Simulation summary

| Compound | Space group | Case | Method | Remark | Highest zone-center phonon [cm⁻¹] | measured |
|---|---|---|---|---|---|---|
| C$_{46}$H$_{54}$Si$_{2}$ | P$\bar{1}$, #2 | - | r2SCAN+D3(BJ) | doubtful: the cell isn't fully relaxed; without LO-TO splitting | 3218 | - |
| Sr$_{2}$SbTaO$_{6}$ | R$\bar{3}$, #148 | under 6 GPa pressure | r²SCAN | without LO-TO splitting | 784 | - |
| GeIn$_{2}$Te$_{4}$ | I$\bar{4}$, #82 | - | PET-MAD-S 1.6 (machine-learned potential) | without LO-TO splitting | 166 | - |
| C3H6CrN2O6 | P21/m | - | r2SCAN+rVV10 | without LO-TO splitting | 3637 | - |
| In$_{5}$GaP$_{4}$Sb$_{2}$ | Pm, #6 | - | PET-OMAD-S (machine-learned potential) | without LO-TO splitting | 332 | - |
| LaRu$_{12}$B$_{6}$ | R$\bar{3}$m, #166 | - | r²SCAN | without LO-TO splitting | 608 | - |
| AuZnAs | P6$_{3}$mc, #186 | - | GGA-PBEsol | without LO-TO splitting | 232 | - |
| Bi$_{2}$Ge$_{2}$O$_{7}$ | C2/m, #12 | - | MACE-MPA-0 (machine-learned potential) | without LO-TO splitting | 834 | - |
| CaAgGa$_{3}$ | I4mm, #107 | - | PET-OMat-S (machine-learned potential) | without LO-TO splitting | 205 | - |
| Hf$_{4}$NbC$_{4}$ | I4/m, #87 | - | PET-MAD-S 1.6 (machine-learned potential) | without LO-TO splitting | 653 | - |
| Cs2BaZn2Te4 | C2/m | - | BEEF-vdW | without LO-TO splitting | 181 | - |
| UCoGa$_{5}$ | P4/mmm, #123 | ε_[001] = +3%, uniaxial | PET-OMat-S (machine-learned potential) | without LO-TO splitting | 241 | - |
| Be$_{4}$ZnTe$_{5}$ | I$\bar{4}$m2, #119 | - | GFN1-xTB (tight binding) | without LO-TO splitting | 633 | - |
| YReNi$_{4}$ | F$\bar{4}$3m, #216 | - | PET-OMat-S (machine-learned potential) | without LO-TO splitting | 336 | - |
| MgHfNbAg | P4mm, #99 | - | GGA-PBEsol | without LO-TO splitting | 245 | - |
| Hg$_{3}$Zn$_{3}$S$_{2}$Se$_{4}$ | P3m1, #156 | - | PET-MAD-S 1.6 (machine-learned potential) | without LO-TO splitting | 303 | - |
| UPt2Al3 | P6/mmm | - | r²SCAN | not the ground state; doubtful; without LO-TO splitting | 462 | - |
| calcium acetylide (CaC$_{2}$) | I4/mmm, #139 | +4.5% (001) biaxial strain, out-of-plane dimension fixed | GGA-PBEsol | without LO-TO splitting | 1860 | unstrained CaC2 (I4/mmm): highest zone-centre phonon = 1864 cm⁻¹ (powder, Raman at room temperature) |
| Ga2AlNP2 | P3m1 | - | SevenNet-0 (machine-learned potential) | without LO-TO splitting | 610 | - |
| CrTi$_{3}$C$_{2}$N$_{2}$ | P3m1, #156 | - | MACE-MPA-0 (machine-learned potential) | without LO-TO splitting | 581 | - |
| BaAuBiSe3 | P21/m | - | PET-OMat-S (machine-learned potential) | without LO-TO splitting | 177 | - |
| Ta$_{3}$Ni | Pm$\bar{3}$n, #223 | - | HSE06 | without LO-TO splitting | 283 | - |
| Sr$_{3}$FeNb$_{2}$O$_{9}$ | P$\bar{3}$m1, #164 | - | PET-OMat-S (machine-learned potential) | without LO-TO splitting | 805 | - |
| TiW$_{5}$Al$_{2}$ | P$\bar{4}$m2, #115 | - | GGA-PBEsol | without LO-TO splitting | 353 | - |
| Ga7N2P3As2 | R3m | - | PET-OMAD-S (machine-learned potential) | without LO-TO splitting | 584 | - |
| ScTiFe$_{2}$C | P4/mmm, #123 | - | GGA-PBEsol | without LO-TO splitting | 741 | - |
| tetragonal palladium(II) fluoride | - | - | WC | without LO-TO splitting | 392 | - |
| TiPt$_{2}$Al | P4/mmm, #123 | -3% (001) biaxial strain, out-of-plane dimension fixed | EAM (force field) | doubtful: it relaxed to a cell whose proportions differ from the given one's by over 8%; without LO-TO splitting | 306 | - |
| NaZnPbSb | F$\bar{4}$3m, #216 | - | MACE-MPA-0 (machine-learned potential) | without LO-TO splitting | 127 | - |
| ScCu$_{5}$ | F$\bar{4}$3m, #216 | - | r²SCAN | without LO-TO splitting | 351 | - |
| In$_{7}$P$_{2}$As$_{4}$Sb | R3m, #160 | - | PET-OMAD-S+D3(BJ) (machine-learned potential) | without LO-TO splitting | 322 | - |
| SrIrNi | Imma, #74 | - | HSE06 | without LO-TO splitting | 199 | - |